| Formula | Symmetry | System | expt. | Method | Remark | Result |
|---|---|---|---|---|---|---|
| Bi3GaS6 | Cmc21 | - | - | r²SCAN+rVV10 | - | cell volume per atom 24.4 A^3/atom |
| tetragonal Sr₂₄Ti₇SnO₄₀ | I4̄m2, no. 119 | - | - | r²SCANh | - | density 4.86 g cm⁻³; E_hull (compound itself excluded from the hull) 83 meV per atom |
| cubic lithium tetracyanoborate (LiBC₄N₄) | P4̄3m, no. 215 | - | - | GGA-PBEsol | - | magnetic moment per atom 0.00 μB per atom |
| tetragonal La₂MgSi₂ | P4/mbm, no. 127 | (110) face | - | r²SCAN | on (110), nearest to Mg | r2SCAN activation energy for dissociation of adsorbed CO₂ 0.38 eV; transition-state (TS) energy for CO₂ splitting at the r2SCAN level -2.26 eV |
| cubic Cu₄Al | P2₁3, no. 198 | - | - | r²SCAN | - | density 7.66 g cm⁻³; E_hull (compound itself excluded from the hull) 39 meV per atom; cohesive energy (E_coh) 3.96 eV per atom; N(E_F) 0.26 per eV per atom |
| YGa3N4 | Cm | - | - | r²SCAN | - | bulk modulus K 158 GPa |
| tetragonal aluminum phosphate (AlPO₄) | I4̄, no. 82 | - | volume = 12.94 Å³/atom (diffraction) | r²SCAN+rVV10 | - | cell volume per atom 14.7 A^3/atom |
| orthorhombic Ba₃InAs₃ | Pnma, no. 62 | - | - | HSE | - | calculated E_gap 1.07 eV |